First-principles data

When YPb$_2$ (space group P2$_1$/m, #11) is calculated with HSE06 hybrid DFT, the volume is 28.4 Å³/atom. When YPb2 (Cmcm) is measured, the volume is 27.77 Å³/atom (diffraction).
When Sc$_2$GeSe$_4$ (space group R$\bar{3}$m, #166) is calculated with r²SCAN+D3(BJ), the volume is 25.5 Å³/atom.
We ran r2SCAN meta-GGA on Li$_2$CdCl$_2$Br$_2$ (space group Cmmm, #65) and found that its volume is 22.8 Å³/atom.
When Ba$_2$SeH$_2$ (space group P$\bar{3}$m1, #164) is calculated with DFT-LDA, the volume is 25.5 Å³/atom.
We ran PET-OMAD-S (machine-learned potential) on RbCdClBr$_2$ (space group P2$_1$/m, #11) (+0.75% (001) biaxial strain) and found that its volume is 32.0 Å³/atom.
We ran r2SCAN meta-GGA on NaCuHgSnSe$_4$ (space group I$\bar{4}$, #82) and found that its volume is 27.4 Å³/atom.
We ran rSCAN on Al$_6$PAs$_4$Sb (space group P3m1, #156) and found that its volume is 23.5 Å³/atom.
We ran HSE06 hybrid DFT on Ni$_3$Cu (space group P4/mmm, #123) and found that its volume is 11.1 Å³/atom.
We ran DFT (PBEsol) on Be2Cd2Se3S (space group Cm) and found that its volume is 21.0 Å³/atom.
We ran PET-OMat-S (machine-learned potential) on LaYCo (space group Immm, #71) (external pressure of 4 GPa) and found that its volume is 24.0 Å³/atom.
When Hf$_3$S$_5$Te (space group P31m, #157) is calculated with vdW-DF-C09, the volume is 23.0 Å³/atom.
We ran HISS on γ-TiAl (space group P4/mmm) (-2% uniaxial strain along [001]) and found that its volume is 15.8 Å³/atom.
We ran PBEsol+D3(BJ) on BaAgP (space group P63/mmc) and found that its volume is 24.0 Å³/atom. When BaAgP (P63/mmc) is measured, the volume is 25.76 Å³/atom (diffraction).
When CuInSSe (space group I2$_1$2$_1$2$_1$, #24) ([001] axis strained uniaxially by -1.5%) is calculated with r2SCAN meta-GGA, the volume is 22.8 Å³/atom.
When CuScSn (space group P6$_3$mc, #186) is calculated with PET-OMAD-S (machine-learned potential), the volume is 18.5 Å³/atom.
We ran HSE06 hybrid DFT on Cu$_3$In$_2$GaTe$_6$ (space group Cm, #8) and found that its volume is 29.6 Å³/atom.
When Fe$_2$Co$_3$Ge (space group P$\bar{3}$m1, #164) ([0001] axis strained uniaxially by -2%) is calculated with DFT (PBEsol), the volume is 11.1 Å³/atom.
We ran TPSS on cubic zinc telluride and found that its volume is 28.6 Å³/atom. Experiment gives it a volume of 28.22 Å³/atom (diffraction).
When MgZn3S2Se2 (space group R3m) is calculated with r²SCAN+rVV10, the volume is 21.7 Å³/atom.
We ran DFT (PBEsol) on RuIrCu (space group P4/nmm, #129) and found that its volume is 13.0 Å³/atom.
When LaPtCu$_4$ (space group F$\bar{4}$3m, #216) is calculated with r2SCAN meta-GGA, the volume is 15.3 Å³/atom.
We ran MS-B86bl on ZrRu$_2$Si (space group Fm$\bar{3}$m, #225) and found that its volume is 14.7 Å³/atom.
When Ni$_3$CuAl$_2$ (space group P4/mmm, #123) is calculated with MACE-MPA-0 (machine-learned potential), the volume is 11.8 Å³/atom.
When AgO₃Se (space group P2₁/m) (+1.5% biaxial strain in the (001) plane) is calculated with r²SCAN+D4, the volume is 12.5 Å³/atom.
When ordered Ta$_{0.25}$Nb$_{0.75}$S$_2$ (space group C2/m, #12) is calculated with rVV10, the volume is 19.9 Å³/atom.
When WC-type TaC (space group P-6m2) is calculated with HSE06 hybrid DFT, the volume is 11.4 Å³/atom. In the lab, TaC (Fm-3m) shows a volume of 11.04 Å³/atom (diffraction).
We ran SCAN+rVV10 on rhombohedral Mg₅SSeTe₃ (space group No. 160) and found that its volume is 29.4 Å³/atom.
We ran DFT (PBEsol) on MoPt2 (space group Immm) (-1.6% biaxial strain in the (100) plane) and found that its volume is 14.6 Å³/atom. Measurements on unstrained MoPt2 (Immm) find a volume of 14.77 Å³/atom (diffraction).
When Nb$_2$MoRu$_9$ (space group P$\bar{3}$m1, #164) is calculated with r²SCAN+rVV10, the volume is 14.2 Å³/atom.
When ScAg$_3$As$_2$O$_8$ (space group C2/m, #12) (external pressure of 2 GPa) is calculated with SevenNet-0 (machine-learned potential), the volume is 13.7 Å³/atom.
When ordered Zn$_{0.25}$Cd$_{0.75}$Te (space group Amm2, #38) is calculated with PET-OMat-S (machine-learned potential), the volume is 34.6 Å³/atom.
When Zr$_2$N (space group P4$_2$/mnm, #136) is calculated with rev-vdW-DF2, the volume is 16.0 Å³/atom.